DFT results

Within r2SCAN, FeMn2Pt3 (P3m1) (remark: not the ground state) is found to have a calculated energy gap of 0.0 eV.
Within SevenNet-l3i5 (machine-learned potential), Rh6Al5Ga3 (Pm) is found to have an atomic volume of 15 Å^3/atom.
Ca3Ga2O6 (I4/mmm) was studied in PBEsol, where its effective mass of electrons equals 0.37 m_0.
Within r2SCAN, AgNi2AsO6 (R3) (no spin) is found to have a density of states within about 0.2 eV of the Fermi energy of 0.827 states/eV per atom and an energy with respect to the ferromagnetically initialized state of 555.8 meV per Ni atom.
Within r2SCAN, Mg3Lu4Al (P4/mmm) (on the lattice of Mg3Sc4Al) is found to have an elastic constant C33 of 93.73 GPa, an elastic constant C44 of 78.78 GPa, a Poisson's ratio (Voigt–Reuss–Hill average) of 0.261, a polycrystalline P-wave velocity of 4.161 km s⁻¹, a polycrystalline transverse sound velocity of 2.367 km s⁻¹ and a Debye temperature (elastic) of 278.8 K.
Co2CuAl3 (P3m1) was studied in SevenNet-0 (machine-learned potential), where its GH equals 35.85 GPa, its Hill-averaged Young's modulus equals 97.34 GPa, its elastic constant C11 equals 171.8 GPa, its elastic constant C12 equals 98.75 GPa, its elastic constant C13 equals 71.70 GPa and its elastic constant C33 equals 198.5 GPa.
Within r2SCAN, fcc nickel is found to have a density of states within about 0.2 eV of the Fermi energy of 1.299 states/eV per atom, an avg. Fermi velocity vF of 3.387 10⁵ m/s, a DOS spin polarization near EF of -78.09 %, a GH of 105.5 GPa, a Hill-averaged Young's modulus of 271.8 GPa and an elastic constant C11 of 302.1 GPa. Experimentally, it has a shear modulus of 78.5 GPa (293 K), a Young's modulus of 218 GPa (mean of published measurements) and a C11 of 250 GPa (single crystal, 298 K, demagnetised).
ScAl2GaN4 (Cmmm) was studied in PBEsol, where its hole eff. mass (directional harmonic avg.) equals 0.591 m_0.
W4PdGaS8 (F-43m) was studied in HSE06 (remark: doubtful: the average over energy may be far from the value at the Fermi level itself, and can even change the other way), where its density of states within about 0.4 eV of the Fermi energy equals 0.400 states/eV per atom.
Fe5Al3 (Im-3m) (+2% biaxial strain in the (001) plane) was studied in PBEsol, where its density of states within about 0.2 eV of the Fermi energy equals 1.035 states/eV per atom, its DOS spin polarization near EF equals -41.47 %, its max. atomic spin moment ms equals 2.163 Bohr magnetons, its magnetocrystalline anisotropy energy (positive for an easy axis) equals 0.017 meV per atom, its K_MCA (> 0 for an easy axis) equals 0.236 MJ/m³ and its orbital magnetic moment μL of the most magnetic species equals 0.034 Bohr magnetons.
Within r2SCAN, Ti2Fe2Rh2InAl (P-4m2) (remark: doubtful: the gap is so narrow that the bands may be crossed or inverted) is found to have a calculated minimum vertical band gap of 0.107 eV.
Ba2NiO4 (Fd-3m) was studied in PBEsol, where its atomic volume equals 17 Å^3/atom.
Within HSE06, LiAcFeH6 (P3m1) is found to have a calculated energy gap of 2.8 eV.
Fe7Sn (I4/mmm) was studied in PBEsol, where its formation energy from the elements equals 0.0 eV per atom.
KSeO4 (P-1) (+1.5% uniaxial strain along [100]) was studied in PBEsol, where its effective mass of electrons equals 1.41 m_0.
Sc3AlGaN5 (Imm2) was studied in HSE06, where its calculated energy gap equals 1.8 eV.
Within r2SCAN, WCo2Zn (P4/mmm) (-1.6% biaxial strain in the (001) plane) is found to have a unit-cell parameter a of 2.659 Å, a cell length c of 6.780 Å, a calculated density of 12.72 g/cm3, a ⟨dNN⟩ of 2.511 Å, a minimum first-shell coordination distance d_min of Zn of 2.489 Å and a d_max from Zn to its first coordination shell of 2.659 Å.
Mo2AlN (P63/mmc) (+1% biaxial strain in the (11-20) plane) was studied in PET-OMat-S (machine-learned potential), where its atomic volume equals 13 Å^3/atom.
C4H5N3Se5 (P-1) was studied in HSE06+D3(BJ), where its lowest zone-center optical phonon frequency (negative if imaginary) equals 26.43 cm-1.
Ag2Si3 (P63/mmc) (on the lattice of Ag2Ge3) was studied in PBEsol, where its density of states within about 0.2 eV of the Fermi energy equals 0.395 states/eV per atom.
SiZrGe2O8 (P-42m) was studied in MACE-MPA-0 (machine-learned potential), where its atomic volume equals 10 Å^3/atom.
InGa5AsSb5 (P3m1) (+1.2% uniaxial strain along [0001]) was studied in r2SCAN, where its strain averaged over the two transverse directions equals -0.210 %.
Within HSE06+D3, cinnabar (mercuric sulfide) (P3221) (remark: doubtful: two programs disagree under rev-vdW-DF2) is found to have a calculated energy gap of 2.6 eV. In experiments on it, the band gap is 2.0 eV (hexagonal, 300 K).
Within PBEsol, TaV2Ni6Mg3 (Cmmm) is found to have a Debye temperature (elastic) of 397.7 K.
Cr3Si-type V3Pt was studied in r2SCAN, where its Poisson's ratio (Voigt–Reuss–Hill average) equals 0.298, its polycrystalline P-wave velocity equals 6.021 km s⁻¹, its polycrystalline transverse sound velocity equals 3.229 km s⁻¹ and its Debye temperature (elastic) equals 448.9 K.
Ba2In7Sn (P-4m2) was studied in r2SCAN, where its atomic volume equals 31 Å^3/atom.
Ca4GeTeSe4 (I4/m) was studied in PBEsol, where its formation energy from the elements equals -1.6 eV per atom.
Within PBEsol+DMFT, Ni3Pt4Cu (P4/mmm) is found to have a largest long-lived d-shell local moment in the paramagnetic state of 0.336 Bohr magnetons, a maximum short-time (τ = 0) d-shell moment of 1.062 Bohr magnetons and a m*/m_band of 1.532.
In3GaTeSe2S (P2/m) was studied in HSE06+D3, where its minimum first-shell coordination distance d_min of S equals 2.430 Å and its d_max from S to its first coordination shell equals 2.578 Å.
Ni2CoAgIn2 (Amm2) (on the lattice of Ni2AuAgIn2) was studied in r2SCAN, where its net spin moment equals 0.4 μ_B/atom.
Within rev-vdW-DF2, AuGaSSe (P3m1) (remark: without LO-TO splitting) is found to have a highest-frequency Γ mode without LO–TO splitting of 290 cm-1.
Within HSE06, In3AlNAs3 (P3m1) (on the lattice of Ga3AlNAs3) is found to have a density of states within about 0.2 eV of the Fermi energy of 0.042 states/eV per atom.